DFT results

DFT-r2SCAN run on TiGe3O8 (C2/m), ε_biax = +1% in the (010) plane finished: unit-cell edge length a = 9.003 angstrom, unit-cell parameter b = 5.779 angstrom, lattice constant c = 4.506 angstrom, volumetric mass density = 5.578 g/cm³, mean NN distance = 1.891 angstrom, d_min(O–first shell) = 1.875 angstrom
DFT-PBE run on YSc2AlN4 (C2/m) finished: unit-cell edge length a = 10.62 angstrom, unit-cell parameter b = 3.199 angstrom, lattice constant c = 5.591 angstrom, volumetric mass density = 4.640 g/cm³, mean NN distance = 2.207 angstrom, lattice parameter β (conventional cell) = 99.45 degrees
DFT-PBE run on CdZn3S4 (Cm), at 12 GPa finished: unit-cell edge length a = 13.97 angstrom, unit-cell parameter b = 3.731 angstrom, lattice constant c = 6.493 angstrom, volumetric mass density = 4.818 g/cm³, mean NN distance = 2.280 angstrom, mean distance d_avg of the 4 nearest atoms from the S site = 2.308 angstrom
DFT-PBE run on Si2CGe (Pmn21) finished: unit-cell edge length a = 3.437 angstrom, unit-cell parameter b = 7.168 angstrom, lattice constant c = 4.905 angstrom, volumetric mass density = 3.870 g/cm³, mean NN distance = 2.025 angstrom, d_min(C–first shell) = 1.919 angstrom
PBE+U run on Ni3SrRb4F12 (R-3m) finished: unit-cell edge length a = 6.172 angstrom, lattice constant c = 31.28 angstrom
DFT-PBE run on B1 zirconium carbide finished: unit-cell edge length a = 4.702 angstrom, volumetric mass density = 6.596 g/cm³, mean NN distance = 2.351 angstrom; vs experiment: a = 4.689 Å (NaCl type), density = 6.7 g/cm³ (ceramic, bulk density)
DFT (LDA) run on LaCu2Ge2 (I4/mmm), at 8 GPa finished: unit-cell edge length a = 4.056 angstrom, lattice constant c = 9.758 angstrom, volumetric mass density = 8.508 g/cm³, mean NN distance = 2.516 angstrom, mean distance d_avg of the 4 nearest atoms from the Cu site = 2.366 angstrom; vs experiment: LaCu2Ge2 (CeAl2Ga2 type, I4/mmm) at ambient pressure: a = 4.265, c = 10.17 Å
DFT-PBE run on IrPt5Ge2Si (Pm) (remark: doubtful) finished: unit-cell edge length a = 6.472 angstrom, lattice parameter β (conventional cell) = 116.5 degrees
DFT-PBEsol run on Pb5CdO6, ultrathin sheet, -0.5% in-plane uniaxial strain perpendicular to the shortest lattice vector finished: unit-cell edge length a = 4.274 angstrom, unit-cell parameter b = 11.42 angstrom, mean NN distance = 2.246 angstrom, vertical distance between the top and bottom atoms = 2.490 angstrom, d_min(Pb–first shell) = 2.267 angstrom, d_max from Pb to its first coordination shell = 2.376 angstrom
DFT-PBE run on SnIrV (P21/c) finished: unit-cell edge length a = 4.460 angstrom, unit-cell parameter b = 8.130 angstrom, lattice constant c = 5.496 angstrom, lattice parameter β (conventional cell) = 90.20 degrees
DFT-PBEsol run on cubic perovskite PbSnO3 (Pm-3m) finished: unit-cell edge length a = 4.066 angstrom, volumetric mass density = 9.234 g/cm³, mean NN distance = 2.202 angstrom, d_min(Sn–first shell) = 2.033 angstrom, d_max from Sn to its first coordination shell = 2.033 angstrom; vs experiment: PbSnO3 (phase not stated): density = 8.1 g/cm³
DFT-PBEsol run on TiZr2HfO8 (I-42m) finished: unit-cell edge length a = 5.016 angstrom, lattice constant c = 10.37 angstrom, volumetric mass density = 6.838 g/cm³, mean NN distance = 1.977 angstrom, d_min(Hf–first shell) = 2.182 angstrom, d_max from Hf to its first coordination shell = 2.184 angstrom
r2SCAN+D3(BJ) run on Mg2SbTe2 (P63/mmc) finished: unit-cell edge length a = 4.442 angstrom, lattice constant c = 16.35 angstrom, volumetric mass density = 5.057 g/cm³, mean NN distance = 2.865 angstrom
DFT (LDA) run on GaScBa2O4F2 (I4/mmm), ε_biax = -0.5% in the (110) plane finished: unit-cell edge length a = 5.633 angstrom, lattice constant c = 8.177 angstrom, volumetric mass density = 6.288 g/cm³, mean NN distance = 2.143 angstrom, d_min(F–first shell) = 2.042 angstrom, d_max from F to its first coordination shell = 2.047 angstrom
PBE+U run on dysprosium orthoferrite (Pnma) finished: unit-cell edge length a = 5.631 angstrom, unit-cell parameter b = 7.696 angstrom, lattice constant c = 5.320 angstrom; vs experiment: a = 5.304, b = 5.598, c = 7.624 Å (orthorhombic perovskite, powder, 300 K, Pbnm setting, x-ray diffraction, on the paper's own axes)
DFT-PBE run on SnGeSi2O8 (Pm) finished: unit-cell edge length a = 4.416 angstrom, unit-cell parameter b = 2.893 angstrom, lattice constant c = 8.985 angstrom, volumetric mass density = 5.433 g/cm³, mean NN distance = 1.856 angstrom, lattice parameter β (conventional cell) = 90.15 degrees
DFT-PBEsol run on Sn2Cu3Ni3 (R3m), pressure: 10 GPa finished: unit-cell edge length a = 4.118 angstrom, lattice constant c = 20.23 angstrom, volumetric mass density = 10.13 g/cm³, mean NN distance = 2.512 angstrom, d_min(Ni–first shell) = 2.505 angstrom, d_max from Ni to its first coordination shell = 2.548 angstrom
DFT-PBEsol run on SiCO4 (P21), ε_biax = -1.2% in the (001) plane finished: unit-cell edge length a = 4.424 angstrom, unit-cell parameter b = 4.218 angstrom, lattice constant c = 6.250 angstrom, volumetric mass density = 2.964 g/cm³, mean NN distance = 1.458 angstrom, d_min(O–first shell) = 1.369 angstrom
DFT-PBEsol run on Nb2Zr2HfN5 (I4mm) finished: unit-cell edge length a = 3.159 angstrom, lattice constant c = 22.41 angstrom, volumetric mass density = 9.162 g/cm³, mean NN distance = 2.216 angstrom, d_min(Nb–first shell) = 2.234 angstrom, d_max from Nb to its first coordination shell = 2.266 angstrom
DFT-PBE run on WBa3S6 (Fm-3m) finished: unit-cell edge length a = 10.54 angstrom, volumetric mass density = 4.468 g/cm³, mean NN distance = 2.699 angstrom
DFT-PBEsol run on barium monogermanide (Cmcm), uniaxial strain ε = +1% along [001] finished: unit-cell edge length a = 4.996 angstrom, unit-cell parameter b = 11.99 angstrom, lattice constant c = 4.290 angstrom, volumetric mass density = 5.427 g/cm³, mean NN distance = 3.024 angstrom, d_min(Ge–first shell) = 2.635 angstrom; vs experiment: BaGe (Cmcm): a = 5.062, b = 11.954, c = 4.301 Å (X-ray diffraction, on the paper's own axes)
PBE+D3(BJ) run on ZnSnS2 (Cm) finished: unit-cell edge length a = 11.03 angstrom, unit-cell parameter b = 3.852 angstrom, lattice constant c = 4.221 angstrom, volumetric mass density = 4.895 g/cm³, mean NN distance = 2.408 angstrom, lattice parameter β (conventional cell) = 110.1 degrees
DFT-PBE run on titanium aluminide (R-3m) finished: unit-cell edge length a = 2.884 angstrom, lattice constant c = 14.00 angstrom, volumetric mass density = 3.697 g/cm³, mean NN distance = 2.867 angstrom; vs experiment: TiAl (γ, P4/mmm): density = 3.83 g/cm³
DFT-PBE run on TiMn2P12 (C2/c) finished: unit-cell edge length a = 16.04 angstrom, unit-cell parameter b = 5.799 angstrom, lattice constant c = 10.65 angstrom, lattice parameter β (conventional cell) = 115.2 degrees